Compound, Space group, Case, Method, Remark, Result, lab value
Y₁₃Co₄Ni₂, "Immm, orthorhombic", -, r²SCAN, -, mean atomic volume 25.5 Å3/atom, -
ScBe₂Si₂, "P3̄m1, trigonal", -, r²SCAN, -, mean atomic volume 15.0 Å3/atom, -
tetragonal BaSnF₄, -, -, HSE06, -, calculated direct band gap 4.51 eV, -
FeNbO₄, "I4₁md, tetragonal", -, r²SCAN, -, magnetization M 0.00 μB per atom, -
SrHgO₂, "P6₃/mmc, hexagonal", -, r²SCAN, -, mass per unit volume 6.58 g cm⁻³; E_coh 3.84 eV/atom, -
MnGeTe₂, "R3̄m, rhombohedral", -, r2SCAN+rVV10, -, magnetization M 0.00 μB per atom, -
Sr₂HfGeO₆, "C2/m, monoclinic", start: r²SCAN, G0W0 from r2SCAN, -, "minimum direct G0W0 band gap (r2SCAN starting point) 7.28 eV; Eg,dir − Eg (G0W0 on r2SCAN) 0.05 eV", -
vacancy-ordered double perovskite Cs₂PtBr₆, "Fm3̄m, cubic", -, HSE06 under pressure (with r2SCAN+rVV10's cells and pressures), -, volume deformation potential aV of the HSE06 gap 2.35 eV; HSE06 volume deformation potential of the minimum direct band gap 2.28 eV, -
Ni₂ZrS₄, "Cmmm, orthorhombic", -, r²SCAN, -, ΔEf -0.93 eV/atom, -
Hf₇Ti₂Se, "P6̄m2, hexagonal", -, r²SCAN, -, magnetization M 0.00 μB per atom, -
KCoIO₆, "P312, trigonal", -, r2SCAN+U, -, ΔEf -0.92 eV/atom, -
C₆H₈S₃, "C2, monoclinic", -, r2SCAN+D4, -, ΔEf 0.00 eV/atom, -
Li₅Mo₃Ir₇, "P3m1, trigonal", -, PBE, -, mass per unit volume 12.86 g cm⁻³; ΔE vs. competing phases 108 meV/atom; E_coh 5.38 eV/atom; DOS at the Fermi level 0.85 per eV per atom, -
ordered Ta₀.₅Nb₀.₅N, "P6̄m2, hexagonal", -, r²SCAN, -, mean atomic volume 10.8 Å3/atom, -
HfSiO₄, "I4₁/amd, tetragonal", -, HSE06, -, ΔEf -3.31 eV/atom, "formation enthalpy -2050 kJ/mol (powder, 298 K, drop solution calorimetry)"
Li₄MgP₂, "R3̄m, rhombohedral", -, r²SCAN, -, mean atomic volume 14.9 Å3/atom, -
ordered Zr₀.₅Ti₀.₅Si, "Pmc2₁, orthorhombic", -, derived from the RPA on formation and cohesion (on PBEsol's orbitals), -, heat released on formation per unit weight in the random phase approximation 1.574 kJ/g, -
LuOCl, "R3̄m, rhombohedral", -, G0W0 from r2SCAN (with r2SCAN's spin-orbit coupling added), -, "minimum vertical band gap from one-shot GW with spin-orbit coupling 7.14 eV; calculated ΔEg (direct minus fundamental, SOC-corrected G0W0) 0.16 eV", -
Ba₂BeAs₂, "Pnnm, orthorhombic", -, r²SCAN, -, mass per unit volume 4.35 g cm⁻³; ΔE vs. competing phases 50 meV/atom; E_coh 3.77 eV/atom, -
CdAl2GeN4, I-42m, -, r²SCAN, -, calculated direct band gap 2.63 eV, -
LaYSi₂, "I4₁md, tetragonal", -, r²SCAN, -, ΔEf -0.76 eV/atom, -
TmBS₃, "P6₃/m, hexagonal", -, HSE06, 4f levels left out, calculated direct band gap 3.05 eV, -
VReCl₆, "R3, rhombohedral", -, r²SCAN, -, magnetic polarization (J = μ_0M) from r2SCAN 0.00 T, -
ScCoSn, "P6₃mc, hexagonal", -, r²SCAN, -, transport spin polarization for the optimal current direction 0.0 %; maximum altermagnetic spin splitting 0.00 eV; average altermagnetic spin splitting 0.000 eV; energy of the lowest non-altermagnetic order relative to the lowest altermagnetic order -107.3 meV per magnetic atom, -
Sr₂Zn₉Ga₈, "R3̄m, rhombohedral", -, r²SCAN, -, mass per unit volume 6.54 g cm⁻³; ΔE vs. competing phases 127 meV/atom; E_coh 2.23 eV/atom; DOS at the Fermi level 0.28 per eV per atom, -
RbFeF₅, "P4/m, tetragonal", -, r2SCAN+U, -, magnetization M 0.00 μB per atom, -
α-quartz SiO2, P3221, no spin, r²SCAN, -, ΔEf -3.02 eV/atom, "SiO2 (low quartz (α-quartz), P3121): formation enthalpy -910.9 kJ/mol (298 K)"
CsBiF₆, "R3̄, rhombohedral", -, PBE0, -, mean atomic volume 20.5 Å3/atom, volume 18.78 Å³/atom (diffraction)
HgTi₂N₂Cl₄, "Pc, monoclinic", -, HSE06, -, calculated energy gap 1.58 eV, -
Hf₃Ti₂Ga₃, "P6₃/mcm, hexagonal", -, r²SCAN, -, magnetization M 0.21 μB per atom, -
TiFeCo₂, "Fm3̄m, cubic", transition: Curie, PBE force theorem, -, force-theorem Weiss temperature 1313 K; spin-wave bandwidth (magnetic force theorem) 625 meV; coefficient D of the long-wavelength magnon dispersion ħω ≈ Dq² from the force theorem 530 meV Å², -
Sr₂BN₂I, "P6₃/mmc, hexagonal", -, r2SCAN+rVV10, -, calculated energy gap 2.80 eV, -